Relaxed structures from a DFT study of Ir on Ba's site in BaTiO3 (P4mm)

They can include metastable forms and reference structures, such as a clean host or a free molecule. Learned potentials proposed many of the starting structures, and made any amorphous part.

A periodic cell (Ba11IrO36Ti12, charge +1), relaxed in r2SCAN with forces of up to 0.22 eV/Å left:
60
Lattice="-3.972 -7.944 -4.1134 3.972 -7.944 4.1134 -7.944 3.972 4.1134" pbc="T T T"
Ti -5.888 -6.047 -2.271
O -2.046 -11.853 -1.971
O -4.012 -5.906 -2.035
O -1.973 -3.942 -2.003
Ba -4.023 -7.946 -0.099
Ba -4.008 -3.999 -0.072
O -2.007 -13.881 0.038
Ba 0.004 -11.908 0.004
O -2.065 -9.852 -0.028
Ir -11.203 -4.695 0.029
Ba -7.921 -3.981 -0.035
O -2.186 -1.994 0.031
O -9.832 -6.061 0.06
O -2.014 -6.004 0.064
O -5.989 -5.945 0.122
O -5.966 -1.988 0.066
O -5.934 -9.976 0.197
O -10.106 -3.969 1.737
O -0.03 -1.82 1.727
Ti -2.035 -1.98 1.811
Ti -5.902 -5.956 1.947
Ti -1.976 -5.979 1.899
Ti -9.944 -1.955 1.85
Ti -5.957 -2.014 1.946
O -2.002 -11.849 2.023
Ti -2.046 -9.958 1.988
Ti -6.031 -9.894 2.046
O -0.028 -9.898 2.041
Ti 1.948 -9.911 2.02
O -3.966 -9.935 2.098
O -7.977 -9.846 2.068
O -5.976 -7.91 2.097
O -2.025 -7.907 2.087
O 1.917 -7.888 2.067
Ti -9.851 -6.038 2.134
O -7.981 -5.922 2.144
O -3.999 -5.925 2.078
O -0.069 -5.926 2.103
O -5.972 -3.946 2.105
O -1.994 -3.897 2.053
O -8.003 -2.032 2.063
O -4.027 -1.955 2.095
O -6.023 0.022 2.057
O -2.068 0.029 2.095
O -6.149 -11.898 2.456
Ba -0.033 -7.914 4.046
Ba -3.965 -7.913 4.07
Ba -7.922 -3.959 4.102
Ba -0.041 -3.982 4.078
Ba -3.979 -3.94 4.116
Ba -7.952 -0.047 4.082
Ba -3.958 -0.03 4.077
O -5.927 -9.759 4.161
O -5.983 -1.954 4.226
O -5.883 -5.939 4.287
O -2.076 -5.869 4.279
Ti -1.93 -6.007 6.097
Ti -5.919 -2.063 6.107
O -0.044 -5.901 6.155
O -4.001 -5.771 6.571

A periodic cell (Ba11IrO36Ti12, charge +3), relaxed in r2SCAN:
60
Lattice="-3.972 -7.944 -4.1134 3.972 -7.944 4.1134 -7.944 3.972 4.1134" pbc="T T T"
Ti -5.86 -6.062 -2.174
O -5.995 -7.954 -1.977
O -3.985 -5.933 -1.974
O -1.969 -3.966 -2.011
O -3.995 -9.999 -1.888
O -1.979 -7.952 -1.892
O -8.015 -5.97 -1.939
Ti -2.072 -9.848 -1.836
Ba -0.041 -11.985 0.022
O -1.996 -9.951 0.02
Ba -4.012 -7.916 0.005
Ba -0.017 -7.92 0.018
Ba -8.014 -4.019 -0.004
Ba -3.983 -4.011 0.009
Ba -0.016 -3.98 0.015
O -2.055 -13.86 0.15
O -5.993 -5.982 0.141
O -6 -1.991 0.056
O -1.933 -2.035 0.128
O -6.045 -9.909 0.177
O -1.991 -5.96 0.152
Ti -5.973 -2.048 1.949
Ti -1.925 -1.977 1.936
Ti 1.869 -10.06 1.951
Ti -5.91 -9.844 1.988
O -8.037 -5.966 2.017
Ti -2.072 -5.983 1.981
Ti -6.063 -5.943 1.954
Ti 1.9 -5.896 2.043
Ti -9.944 -2.075 1.952
O -2.001 -11.86 2.125
O -4.022 -9.96 2.099
Ti -2.015 -9.967 2.118
O -0.001 -9.894 2.121
O -9.894 -7.984 2.068
O -2.019 -7.991 2.101
O 0.065 -6.06 2.126
O -4.006 -5.999 2.116
O -6.008 -3.99 2.087
O -1.983 -4.01 2.137
O -7.942 -2.001 2.127
O -4.035 -2.001 2.067
O -6.078 -7.984 2.15
O -6.009 -0.007 2.164
O -7.901 -10.296 2.435
O 2.296 -8.033 2.391
Ba -3.99 -3.986 3.984
O -6.542 2.494 4.024
Ba -4.004 -7.956 4.1
Ba 0.066 -7.991 4.112
Ba -0.041 -3.999 4.133
Ba -4.002 -0.031 4.091
O -1.964 -6.03 4.193
O -6.029 -5.947 4.236
O -5.931 -9.988 4.257
O -5.895 -2.07 4.325
Ti -1.885 -6.108 6.009
O -3.999 -5.882 6.169
O -2.123 -4.002 6.184
Ir -3.78 -4.238 7.209

A periodic cell (Ba11IrO36Ti12, charge +3), relaxed in r2SCAN with forces of up to 0.11 eV/Å left:
60
Lattice="-3.972 -7.944 -4.1134 3.972 -7.944 4.1134 -7.944 3.972 4.1134" pbc="T T T"
Ir -3.556 -7.94 -3.001
O -5.49 -7.936 -2.497
Ti -6.017 -5.872 -2.285
O -3.999 -9.771 -1.994
O -7.88 -6.053 -2.022
O -3.987 -6.113 -1.996
Ti -1.886 -10.035 -1.892
Ti -1.895 -5.844 -1.891
O -2.078 -7.942 -1.748
O -2.045 -13.758 0.001
Ba -7.979 -3.998 -0.026
Ba -4.033 -4.003 -0.017
O -2.021 -2.123 -0.013
O -1.989 -9.993 0.088
O -5.987 -9.862 0.107
O -1.967 -5.891 0.057
O -5.953 -1.954 0.102
Ba -4.027 -7.95 0.156
O -5.986 -6.023 0.166
O -10.314 -5.418 0.311
Ti -2.012 -2.073 1.811
Ti -5.992 -9.998 1.915
Ti -1.95 -9.925 2.004
O -9.948 -7.878 2.021
Ti -5.907 -5.963 1.994
Ti -1.904 -5.981 1.995
Ti -5.943 -1.954 1.951
O -1.961 -11.954 2.11
O -0.048 -9.941 2.097
O -1.994 -7.942 2.054
O 1.956 -7.949 2.089
O -7.999 -5.934 2.094
O -3.999 -5.945 2.103
O -0.058 -5.949 2.081
O -5.946 -3.921 2.093
O -1.958 -3.926 2.083
O -7.975 -1.986 2.054
O -3.9 -1.869 2.057
O -5.963 0.035 2.147
O -4.001 -9.963 2.151
O -5.977 -7.995 2.204
Ba -3.987 -3.947 4.047
Ba -7.873 -8.026 4.126
Ba -3.977 -7.949 4.072
Ba 0.037 -7.939 4.058
O -1.994 -5.988 4.132
Ba -7.879 -3.963 4.131
Ba -0.039 -3.942 4.073
Ba -3.973 0 4.109
Ba -7.854 0.084 4.109
O -5.984 -5.944 4.24
O -5.959 -1.982 4.235
O -6.343 -10.489 4.411
Ti -2.083 -5.91 5.968
O -5.985 -8.008 6.133
O -3.971 -5.991 6.116
Ti -5.909 -5.884 6.1
O -1.934 -4.018 6.063
Ti -5.851 -2.06 6.111
O -3.996 -1.98 6.17

A periodic cell (Ba25IrO78Ti26, charge +5), relaxed in r2SCAN with forces of up to 0.11 eV/Å left:
130
Lattice="11.9159 3.972 0 0 11.9159 -4.1134 3.972 0 12.3402" pbc="T T T"
O 11.956 14.044 -2.471
O 1.896 8.061 -2.054
Ti 6.004 9.929 -2.146
Ti 9.952 9.902 -2.126
O 3.842 9.959 -2.093
O 5.934 7.964 -1.98
O 11.875 9.933 -1.968
O 7.903 9.954 -1.991
O 1.991 11.945 -1.954
O 5.951 11.935 -1.995
O 9.946 11.926 -1.962
O 8.011 13.948 -2.013
Ti 9.833 13.774 -1.885
Ti 2.012 9.917 -1.774
O 9.999 13.972 -0.06
Ba 3.947 3.989 0.002
Ba 7.859 3.985 0.023
Ba 3.972 7.911 0.028
Ba 7.879 7.976 0
Ba 11.925 7.958 0.002
O 1.914 9.932 0.046
Ba 3.977 11.939 0.028
Ba 7.895 11.909 0.048
O 5.943 1.981 0.088
O 2.022 2.066 0.108
O 1.975 6.002 0.145
O 5.943 5.956 0.148
O 9.889 6.144 0.082
O 5.899 9.949 0.12
O 9.895 9.932 0.135
Ba 11.896 11.871 0.092
O 10.194 3.923 1.584
Ti 1.855 1.934 1.945
Ti 9.904 6.082 1.885
Ti 5.841 1.975 1.973
Ti 1.952 5.885 1.993
Ti 5.917 5.929 1.986
Ti 5.929 9.906 1.963
Ti 9.889 9.97 1.967
O 3.994 1.994 2.11
O 1.984 4.003 2.121
O 5.958 3.974 2.134
O 8.008 5.89 2.125
O 3.977 5.971 2.138
O 11.916 6.02 2.147
O 5.958 7.948 2.121
O 9.91 7.957 2.141
Ti 1.968 9.891 2.146
O 3.928 9.943 2.103
O 7.906 9.944 2.124
O 11.894 9.945 2.13
O 5.942 11.937 2.14
O 9.92 11.925 2.099
O 7.983 13.908 2.099
O 11.925 13.918 2.134
O 1.977 8.005 2.154
Ti 9.896 13.944 2.205
Ba 3.958 3.945 4.1
Ba 11.881 4.011 4.137
Ba 3.97 7.876 4.089
Ba 7.945 7.923 4.093
Ba 11.889 7.945 4.11
Ba 7.923 11.925 4.108
Ba 11.873 11.869 4.116
Ba 3.956 11.956 4.128
O 1.974 1.991 4.247
O 5.954 1.985 4.25
Ba 7.897 3.97 4.153
O 9.914 5.905 4.244
O 5.877 9.913 4.205
O 13.88 9.91 4.248
O 9.927 13.898 4.164
O 13.953 13.959 4.227
O 5.955 5.977 4.269
O 9.876 9.942 4.281
Ti 5.987 9.91 5.988
Ti 5.904 1.951 6.101
Ti 5.956 5.906 6.108
Ti 13.857 5.906 6.072
Ti 9.897 5.978 6.08
Ti 13.928 9.831 6.084
Ti 9.972 9.925 6.114
Ti 13.807 13.759 6.082
O 3.975 1.997 6.246
O 5.959 4 6.237
O 9.923 3.96 6.245
O 13.885 3.991 6.225
O 3.937 5.948 6.232
O 7.922 5.979 6.246
O 11.906 5.964 6.245
O 9.897 7.944 6.236
O 11.871 9.939 6.249
O 5.963 11.926 6.191
O 9.926 11.949 6.242
O 13.916 11.935 6.189
Ti 9.814 13.894 6.159
O 11.989 13.957 6.216
O 5.875 8.032 6.305
O 13.877 7.95 6.265
O 7.826 9.951 6.322
O 3.989 10.082 6.645
Ba 3.957 3.94 8.217
Ba 7.901 3.97 8.244
Ba 11.873 4.008 8.244
Ba 7.947 7.913 8.245
Ba 11.904 7.922 8.23
Ba 7.895 11.938 8.238
Ba 11.875 11.894 8.237
Ba 3.962 7.833 8.254
O 4.844 11.957 8.265
O 13.89 13.791 8.261
Ir 15.224 15.17 8.262
O 5.959 1.999 8.38
O 5.941 5.958 8.372
O 9.906 5.968 8.378
O 9.902 9.94 8.353
O 13.877 9.943 8.378
O 13.889 5.865 8.48
Ti 5.833 1.941 10.241
Ti 5.956 5.891 10.215
Ti 9.899 5.949 10.214
O 7.984 1.996 10.343
O 3.987 2.065 10.336
O 9.911 3.976 10.341
Ti 13.874 6.049 10.32
O 13.87 7.959 10.343
O 5.96 4.024 10.363
O 11.929 5.917 10.384
O 7.919 5.997 10.365
O 14.165 3.953 10.845

A periodic cell (Ba11IrO36Ti12, charge +5), relaxed in r2SCAN with forces of up to 0.17 eV/Å left:
60
Lattice="-3.972 -7.944 -4.1134 3.972 -7.944 4.1134 -7.944 3.972 4.1134" pbc="T T T"
Ir -4.023 -7.9 -2.996
O -5.795 -7.841 -2.271
O -4.068 -6.122 -2.286
O -4.034 -9.643 -2.232
O -2.289 -7.904 -2.225
O -2.066 -11.907 -1.979
Ti -1.891 -10.05 -1.931
Ti -1.899 -5.768 -1.943
Ti -6.109 -5.797 -1.747
O -2.064 -9.872 -0.109
O -2.056 -5.962 -0.135
Ba -0.059 -7.941 0.044
O -5.988 -5.918 0.013
Ba -0.042 -3.899 0.028
O -2.076 -1.961 -0.049
Ba -4.048 -11.848 0.097
Ba 0.026 -11.841 0.051
Ba -7.96 -7.925 0.053
Ba -8.051 -3.917 0.064
Ba -3.993 -3.944 0.072
Ba -4.009 -7.939 0.281
O -3.911 -13.916 2.011
O -5.945 -11.878 2.045
O -1.946 -11.944 2.013
O -1.962 -3.921 2.039
Ti -5.991 -1.964 2.009
O 1.899 -11.89 2.071
O -3.949 -9.918 2.103
O -0.044 -9.889 2.07
O -8.027 -9.835 2.068
O -6.007 -7.869 2.079
O -2 -7.918 2.089
O 1.894 -7.859 2.061
O -8.024 -5.868 2.069
O -3.988 -5.891 2.083
O 0.017 -5.909 2.121
O -5.987 -3.873 2.066
O -8 -1.98 2.062
O -4.002 -1.913 2.06
O -6 0.013 2.055
Ti -2.03 -9.854 2.209
Ti -5.923 -5.936 2.249
Ti -1.978 -5.947 2.236
Ti -2.153 -2.092 2.155
Ti -6.077 -9.952 2.286
Ti 1.921 -9.801 2.259
O -2 -5.912 4.033
O -1.991 -1.919 3.955
O -5.979 -9.858 4.078
O -2.01 -9.909 4.116
Ba -0.059 -7.898 4.146
O -6.002 -5.894 4.067
O -6.005 -1.94 4.098
O -5.955 1.957 4.069
Ba -4.011 -7.877 4.174
Ba -3.993 -3.983 4.214
Ti -5.997 -1.999 5.891
O -4.014 -5.967 6.17
Ti -2.139 -5.918 6.375
O -4.02 -3.902 7.676

A periodic cell (Ba11IrO36Ti12, charge +5), relaxed in r2SCAN with forces of up to 0.18 eV/Å left:
60
Lattice="-3.972 -7.944 -4.1134 3.972 -7.944 4.1134 -7.944 3.972 4.1134" pbc="T T T"
O -3.92 -8.019 -3.52
Ti -5.794 -6.082 -2.218
O -3.881 -10.024 -2.034
O -5.974 -7.959 -1.999
O -8.005 -5.932 -1.967
O -3.935 -5.946 -2.006
Ti -1.934 -9.915 -1.739
Ba -3.955 -7.95 -0.068
Ba -3.926 -4.053 -0.018
Ba -7.894 -4.02 0.016
O -5.935 -1.999 0.031
O -1.988 -13.877 0.089
O -1.935 -9.966 0.056
O -5.946 -6 0.114
O -1.94 -6.012 0.088
O -1.962 -2.061 0.064
O -5.953 -9.995 0.209
Ti -2.011 -6.069 1.907
Ti -5.954 -5.971 1.916
Ti -9.85 -2.111 1.899
Ti -5.901 -2.062 1.949
Ti -1.849 -2.045 1.862
Ti 1.9 -10.12 1.981
Ti -5.787 -9.822 2.01
O -9.843 -7.958 2.03
O -7.963 -6.009 2.034
Ti 1.894 -5.836 1.969
O -4.013 -1.991 2.049
O -1.943 -11.875 2.104
O -3.936 -9.984 2.097
O 0.055 -9.918 2.093
O -5.982 -7.991 2.117
O -1.954 -7.969 2.086
O -3.962 -6.013 2.067
O 0.079 -6.028 2.085
O -9.837 -4.057 2.099
O -5.949 -3.994 2.062
O -1.94 -3.974 2.075
O -7.913 -2.025 2.088
O -9.846 -0.024 2.086
O -5.999 0.033 2.133
Ti -1.948 -10.019 2.157
Ba -3.933 -3.981 3.868
Ba -7.892 -8.027 4.131
Ba -3.953 -7.973 4.081
Ba 0.113 -8.008 4.088
O -1.954 -5.979 4.137
Ba -7.871 -3.982 4.108
Ba 0.017 -3.993 4.097
Ba -7.951 -0.08 4.096
Ba -3.901 -0.071 4.058
O -5.868 -9.955 4.202
O -5.886 -5.952 4.285
O -5.878 -2.045 4.256
Ti -1.833 -6.113 5.897
O -3.876 -5.791 6.437
O -2.147 -4.072 6.43
O -5.65 -4.01 6.381
O -3.911 -2.275 6.391
Ir -3.918 -4.018 7.152

A periodic cell (Ba25IrO78Ti26, charge +5), relaxed in r2SCAN:
130
Lattice="11.9159 3.972 0 0 11.9159 -4.1134 3.972 0 12.3402" pbc="T T T"
O 11.971 15.821 -3.484
Ti 9.948 13.968 -2.218
O 1.977 7.978 -2.079
O 3.882 9.908 -2.084
Ti 5.97 9.922 -2.145
Ti 9.918 10.009 -2.144
O 5.95 7.923 -1.993
O 7.942 9.904 -2.013
O 11.929 9.935 -2.001
O 2.016 11.87 -2.002
O 5.952 11.893 -2.004
O 9.938 11.896 -2.012
O 11.954 13.846 -2.023
O 7.963 13.892 -2.024
Ti 1.97 9.973 -1.731
Ba 4 4.004 0.025
Ba 7.928 3.978 0.016
Ba 3.989 7.92 0.015
Ba 7.925 7.956 -0.006
Ba 11.914 7.961 0.019
Ba 4.002 11.946 -0.012
Ba 7.957 11.926 -0.039
Ba 11.874 11.9 0.029
O 2.033 2.015 0.094
O 5.961 1.979 0.117
O 1.98 5.988 0.107
O 5.96 5.958 0.114
O 9.91 5.975 0.077
O 1.98 9.929 0.082
O 5.928 9.927 0.08
O 9.924 9.927 0.098
O 9.95 13.917 0.125
Ti 1.973 1.974 1.91
Ti 1.993 5.921 1.947
Ti 9.988 5.926 1.891
Ti 5.971 9.903 1.915
Ti 9.924 9.902 1.939
Ti 9.918 13.902 1.945
Ti 5.971 1.995 1.96
Ti 5.999 5.952 1.954
O 3.966 1.975 2.105
O 1.98 3.974 2.088
O 5.962 3.97 2.104
O 9.892 3.965 2.116
O 3.954 5.966 2.107
O 7.933 5.955 2.094
O 11.911 5.998 2.12
O 1.977 7.989 2.124
O 5.955 7.956 2.097
O 9.923 7.952 2.087
Ti 1.968 9.899 2.127
O 3.952 9.941 2.094
O 7.928 9.935 2.086
O 11.905 9.935 2.102
O 5.966 11.943 2.082
O 9.925 11.938 2.106
O 11.945 13.922 2.129
Ba 3.972 11.958 3.885
Ba 3.969 7.879 4.044
Ba 8.004 7.892 4.035
Ba 7.987 11.935 4.03
Ba 3.973 3.951 4.056
Ba 7.956 3.975 4.076
Ba 11.872 4.009 4.099
Ba 11.907 7.941 4.073
O 5.941 9.951 4.149
Ba 11.882 11.87 4.06
O 1.974 1.982 4.223
O 5.976 1.998 4.21
O 9.93 5.966 4.247
O 13.9 9.927 4.24
O 13.947 13.938 4.239
O 5.954 5.981 4.251
O 9.897 9.939 4.254
O 9.935 13.909 4.253
Ti 6.077 9.819 5.911
Ti 5.971 1.96 6.028
Ti 13.881 5.931 6.036
Ti 5.972 5.875 6.078
Ti 9.926 5.961 6.072
Ti 13.95 9.835 6.069
Ti 10.013 9.93 6.087
Ti 13.765 13.751 6.118
Ti 9.915 13.9 6.076
O 3.983 2.011 6.202
O 7.94 2.014 6.23
O 5.957 3.998 6.231
O 9.929 4.003 6.235
O 13.893 3.985 6.212
O 3.959 5.97 6.236
O 7.916 6.002 6.232
O 11.918 5.987 6.235
O 9.899 7.986 6.235
O 13.898 7.957 6.232
O 11.905 9.956 6.224
O 9.94 11.946 6.239
O 13.949 11.953 6.213
O 11.955 13.951 6.208
O 5.877 8.05 6.292
O 7.846 10.024 6.285
O 4.03 10.126 6.445
O 5.762 11.844 6.477
Ir 3.983 11.898 7.181
Ba 3.97 3.975 8.188
Ba 7.955 3.994 8.174
Ba 11.876 4.002 8.179
Ba 7.978 7.926 8.225
Ba 11.896 7.955 8.191
Ba 11.888 11.893 8.244
Ba 3.939 7.919 8.26
O 13.91 9.937 8.349
Ba 7.988 11.936 8.291
O 13.869 13.861 8.294
O 13.947 5.915 8.419
O 5.95 5.967 8.354
O 9.911 5.97 8.364
O 9.916 9.922 8.352
O 5.926 1.933 8.451
Ti 9.841 5.956 10.205
Ti 5.914 6.051 10.185
Ti 13.759 6.095 10.234
Ti 6.097 2.142 10.257
O 5.917 3.95 10.345
O 9.916 3.953 10.347
O 7.935 5.946 10.342
O 11.938 5.9 10.338
O 13.958 7.912 10.341
O 7.939 1.942 10.353
O 4 1.723 10.522
O 14.169 3.949 10.497

A periodic cell (Ba11IrO36Ti12, charge +4, atomic moments summing to 0.9 μB), relaxed in r2SCAN with forces of up to 0.21 eV/Å left:
60
Lattice="-3.972 -7.944 -4.1134 3.972 -7.944 4.1134 -7.944 3.972 4.1134" pbc="T T T"
O -3.991 -7.905 -3.227
Ti -5.906 -6.083 -2.172
O -8.016 -5.914 -1.971
O -2.031 -4.02 -2.008
O -1.906 -7.957 -1.896
O -6.073 -7.943 -1.873
O -3.988 -5.918 -1.942
Ba -0.051 -11.973 0.018
O -2.099 -9.949 -0.025
Ba -0.002 -7.954 0.031
Ba -3.993 -7.925 0.011
Ba -0.035 -4.096 0.004
Ba -8.036 -4.021 -0.039
Ba -3.978 -4.009 -0.019
O -2.028 -13.895 0.146
O -5.951 -9.956 0.058
O -5.967 -5.947 0.144
O -6.007 -2.027 0.061
O -1.997 -5.983 0.184
O -1.656 -1.862 0.182
Ti -10.03 -2.096 1.881
Ti -6.105 -2.052 1.908
Ti -2.118 -10.028 2.022
Ti -6.09 -9.831 2.032
Ti -1.965 -6.069 1.987
Ti -5.873 -5.923 1.954
O -3.977 -2.057 2.039
O -1.983 -11.876 2.098
O -4.008 -10.022 2.085
O 0.029 -9.898 2.115
O -7.945 -9.785 2.07
O -5.945 -7.972 2.109
O -2.028 -7.959 2.114
O 0.044 -6.082 2.147
O -7.983 -6.016 2.065
Ti -9.756 -5.926 2.132
O -3.982 -5.937 2.124
O -6.001 -3.993 2.114
O -1.862 -3.873 2.121
O 1.858 -3.941 2.109
O -7.95 -2.003 2.076
Ti -2.201 -2.012 2.117
O -5.92 -0.064 2.113
Ba -4.004 -7.98 4.08
Ba 0.062 -8.007 4.075
Ba -4.005 -4 4.106
Ba -4.031 0.007 4.123
O -5.969 -9.932 4.183
O -5.981 -5.969 4.235
O -2.004 -5.981 4.246
Ba -0.035 -4.048 4.151
O -5.961 -2.062 4.31
O -6.344 2.095 4.31
Ti -6.08 -6.135 6.04
Ti -1.906 -6.129 6.045
Ti -5.96 -1.919 6.138
O -3.987 -6.153 6.275
O -2.443 -4.083 6.445
O -5.528 -4.059 6.46
Ir -3.995 -4.707 7.578

A periodic cell (Ba11IrO36Ti12, charge +4, atomic moments summing to 0.9 μB), relaxed in r2SCAN with forces of up to 0.15 eV/Å left:
60
Lattice="-3.972 -7.944 -4.1134 3.972 -7.944 4.1134 -7.944 3.972 4.1134" pbc="T T T"
O -1.949 -7.913 -1.988
O -7.965 -5.886 -2.005
O -1.945 -3.882 -1.959
O -1.946 -11.954 -1.942
O -3.925 -9.925 -1.906
O -3.937 -5.882 -1.866
O -5.953 -7.904 -1.782
Ti -5.838 -5.907 -1.767
Ba -0.06 -11.962 0.01
Ba -3.967 -11.866 -0.006
Ba -7.933 -7.924 0.021
Ba -0.055 -7.906 -0.014
Ba -7.994 -3.939 0.042
Ba -0.05 -3.854 -0.023
O -1.331 -14.649 0.109
Ba -3.929 -7.924 0.06
O -5.94 -5.892 0.082
O -1.95 -5.932 0.138
Ba -3.954 -3.89 0.059
O -5.951 -1.979 0.12
O -1.639 -1.503 0.057
O -5.949 -10 0.249
O -1.97 -9.91 0.176
O -9.903 -6.023 0.152
Ti -10.026 -5.854 1.943
Ti -2.032 -5.833 1.948
O -1.972 -12.001 2.05
Ti -1.991 -9.855 2.001
O -1.936 -3.938 2.037
Ti -9.984 -2.033 1.954
Ti -6.045 -1.955 1.952
O -3.838 -1.911 2.016
Ti -1.918 -1.761 1.966
Ti -5.906 -9.806 2.067
O -6.001 -7.964 2.116
O -7.887 -5.935 2.119
Ti -6.035 -5.868 2.11
O -3.943 -5.934 2.115
O -5.95 -3.951 2.122
O -7.916 -1.947 2.101
O -6.005 0.073 2.093
O -4.019 -10.009 2.179
O 0.028 -9.904 2.151
O -1.986 -7.978 2.157
O 0.064 -5.968 2.163
O -6.462 -11.916 2.64
Ba -3.928 -3.89 3.976
Ba -3.944 -7.894 4.099
Ba -0.005 -7.887 4.127
O -5.966 -1.901 4.127
O -5.974 -5.962 4.16
O -5.969 -9.815 4.278
O -2.006 -5.812 4.348
Ti -6.065 -1.835 5.915
Ti -6.071 -6.055 6.011
Ti -1.902 -6.008 6.164
O -5.918 -3.943 6.156
O -4.067 -5.679 6.3
O -4.045 -2.167 6.287
Ir -4.358 -3.923 7.297

A periodic cell (Ba11IrO36Ti12, charge +4, atomic moments summing to 0.9 μB), relaxed in r2SCAN with forces of up to 0.11 eV/Å left:
60
Lattice="-3.972 -7.944 -4.1134 3.972 -7.944 4.1134 -7.944 3.972 4.1134" pbc="T T T"
Ti -5.884 -6.092 -2.188
O -1.967 -7.939 -2.019
O -7.968 -5.97 -1.994
O -3.956 -5.916 -2.011
O -1.945 -3.883 -1.965
O -4.002 -9.997 -1.949
O -6.041 -7.973 -1.909
Ba -0.096 -11.985 -0.044
Ba -3.967 -7.941 -0.031
Ba -7.964 -4.023 -0.02
Ba -4.026 -4.027 -0.016
Ba -0.038 -3.998 0
O -2.056 -13.908 0.122
O -2.005 -9.943 0.135
O -5.977 -5.992 0.091
O -2.005 -5.979 0.076
O -5.986 -1.99 0.101
O -0.318 -0.2 0.506
Ti -2.072 -6.049 1.917
Ti -10.051 -5.913 1.895
Ti -6.076 -5.947 1.908
Ti -9.996 -2.097 1.919
Ti -6.046 -2.03 1.921
Ti -1.985 -10.015 1.951
Ti 1.805 -5.896 1.991
O -1.998 -3.903 2.019
O -3.922 -1.996 2.03
O -1.994 -11.892 2.106
O -4.024 -9.962 2.101
O 0.017 -9.915 2.123
O -6.041 -8.027 2.082
O -2.006 -7.934 2.107
O -7.969 -5.989 2.072
O -3.983 -5.995 2.074
O -0.025 -6.007 2.103
O -5.993 -3.995 2.06
O 1.986 -4.049 2.109
O -7.954 -1.991 2.081
O -6.011 -0.011 2.116
Ti -5.845 -9.84 2.162
O -6.104 -11.959 2.273
O 2.04 -8.077 2.353
Ti -2.012 -2.017 2.399
Ba -4.032 -4.026 3.878
Ba -8.007 -3.975 4.045
Ba -0.014 -7.976 4.126
Ba -3.937 -7.94 4.093
O -5.999 -5.987 4.111
Ba -0.006 -4.029 4.124
Ba -4.046 -0.032 4.131
O -5.938 -9.884 4.164
O -2.054 -2.076 4.233
O -5.992 1.913 4.215
O -2.009 -5.945 4.277
O -5.968 -2.068 4.277
Ti -6.11 -6.069 5.88
Ti -1.846 -6.092 6.1
O -4.028 -5.795 6.288
O -3.997 -2.29 6.322
Ir -3.981 -4.048 7.059

A periodic cell (Ba11IrO36Ti12, charge +5), relaxed in HSE06 with forces of up to 0.13 eV/Å left:
60
Lattice="-3.972 -7.944 -4.1134 3.972 -7.944 4.1134 -7.944 3.972 4.1134" pbc="T T T"
Ti -2.154 -6.048 -2.224
O -2.018 -11.869 -2.052
O -5.988 -7.859 -1.962
O -1.987 -7.893 -1.965
O -8 -5.914 -2.009
O -3.991 -5.882 -1.89
O -3.964 -9.895 -1.773
Ti -2.205 -9.882 -1.838
Ti -5.914 -5.898 -1.692
Ba -0.106 -11.931 0.012
O -1.987 -9.92 0.038
Ba -0.116 -7.879 0.008
Ba -0.088 -4.021 -0.004
Ba -8.139 -3.946 -0.016
O -5.993 -2.017 0.049
O -1.5 -1.74 0.011
O -0.301 -15.166 0.092
O -6.011 -9.887 0.079
Ba -3.981 -7.863 0.098
O -5.984 -5.886 0.082
Ba -3.946 -3.902 0.053
O -1.964 -5.945 0.205
Ti -6.132 -1.994 1.891
O -2.009 -12.042 1.987
O -7.951 -9.731 2.028
Ti -6.132 -9.739 2.013
O -7.929 -5.914 2.019
Ti -2.105 -5.837 2.002
O -7.929 -1.963 2.037
O -3.813 -1.953 1.994
O 1.96 -11.843 2.089
O -3.988 -10 2.091
Ti -2.14 -9.852 2.07
O 0.035 -9.888 2.122
O -2.019 -8.045 2.121
O -5.961 -7.933 2.085
O -3.924 -5.911 2.129
Ti -6.142 -5.828 2.126
O -1.916 -3.951 2.097
O -5.979 -3.948 2.092
O -5.977 0.029 2.079
O 0.233 -6.052 2.212
Ti -2.012 -1.831 2.222
Ba -3.981 -3.931 4.034
Ba 0.089 -7.978 4.072
Ba -4.031 -7.929 4.065
O -6.064 -5.943 4.111
Ba -0.046 -3.958 4.129
O -5.967 -1.982 4.119
Ba -4.059 0.067 4.101
O -6.541 2.241 4.123
O -6.013 -9.855 4.207
O -1.947 -5.95 4.188
Ti -5.954 -1.907 5.884
Ti -6.132 -6.066 5.975
Ti -1.878 -6.073 5.961
O -4.032 -5.96 6.117
O -5.599 -3.997 6.321
O -2.418 -4.068 6.407
Ir -3.989 -4.669 7.51

A periodic cell (Ba11IrO36Ti12, charge +4, net moment 1 μB), relaxed in HSE06 with forces of up to 0.11 eV/Å left:
60
Lattice="-3.972 -7.944 -4.1134 3.972 -7.944 4.1134 -7.944 3.972 4.1134" pbc="T T T"
Ti -2.135 -6.023 -2.193
O -8 -5.9 -2.01
O -2.011 -3.907 -2.003
Ti -2.212 -9.846 -1.881
O -6.014 -7.863 -1.895
O -1.982 -7.913 -1.936
O -3.998 -5.885 -1.86
O -3.975 -9.889 -1.768
Ti -5.905 -5.883 -1.689
Ba -0.099 -11.959 -0.003
O -1.989 -9.928 0.043
Ba -0.101 -7.893 -0.002
Ba -0.078 -4 -0.022
Ba -8.147 -3.945 -0.011
O -0.426 -15.12 0.104
Ba -3.994 -7.873 0.109
O -5.99 -5.868 0.083
Ba -3.943 -3.904 0.055
O -5.981 -2.023 0.058
O -1.597 -1.733 0.106
O -5.997 -9.909 0.155
O -1.951 -5.954 0.189
Ti -6.118 -2.042 1.895
O -2.001 -12.037 1.982
Ti -2.132 -9.86 2.032
Ti -6.147 -9.82 1.962
O -7.972 -9.718 2.013
O -7.928 -5.926 2.023
Ti -2.089 -5.834 1.989
O -3.811 -1.956 1.992
Ti -1.992 -1.766 2.037
O -3.972 -10.001 2.1
O 0.048 -9.892 2.116
O -2.008 -8.053 2.118
O -5.963 -7.898 2.096
Ti -6.136 -5.915 2.125
O -3.921 -5.919 2.121
O -1.906 -3.984 2.087
O -5.971 -3.942 2.098
O 1.938 -3.934 2.052
O -7.924 -1.968 2.056
O -5.963 0.046 2.08
O 0.221 -6.06 2.206
Ba 0.061 -7.965 4.049
Ba -3.971 -3.935 4.015
Ba -4.021 -7.947 4.065
O -6.057 -5.956 4.119
Ba -0.052 -3.95 4.11
O -5.967 -1.981 4.118
Ba -4.048 0.049 4.085
O -1.949 -5.947 4.189
O -6.502 2.282 4.151
O -5.99 -9.841 4.276
Ti -5.955 -1.903 5.881
Ti -6.112 -6.058 5.976
Ti -1.891 -6.069 5.965
O -4.016 -5.973 6.128
O -5.608 -4.027 6.292
O -2.399 -3.978 6.397
Ir -3.984 -4.642 7.511
